Formula & Space group & Case & Method & Remark & Atomic volume [Å³ per atom] & experiment \\
\hline
B3 zinc monoxide & - & -0.8% uniaxial strain along [110] & DFT (LDA) & - & 11.5 & unstrained ZnO (P63mc): volume 11.80 Å³/atom (diffraction) \\
Sr$_{2}$LaNbO$_{6}$ & Fm$\bar{3}$m & - & vdW-DF2 & - & 16.9 & - \\
titanium triselenide & P2$_{1}$/m & - & DFT (LDA) & - & 20.1 & - \\
In$_{2}$AlGaN$_{3}$As & Cm & - & DFT (LDA) & - & 15.5 & - \\
CaCu4As2 & R-3m & - & DFT (LDA) & - & 15.1 & - \\
InAl$_{3}$SbAs$_{3}$ & P3m1 & +1.5% biaxial strain in the (10-10) plane & DFT-r2SCAN & - & 26.3 & - \\
TaTiSi2 & Amm2 & - & r2SCAN+SOC & - & 14.9 & - \\
SnGe$_{4}$S$_{2}$Se$_{3}$ & R3m & - & DFT-r2SCAN & doubtful: it relaxed to a cell whose proportions differ from the given one's by over 8% & 23.7 & - \\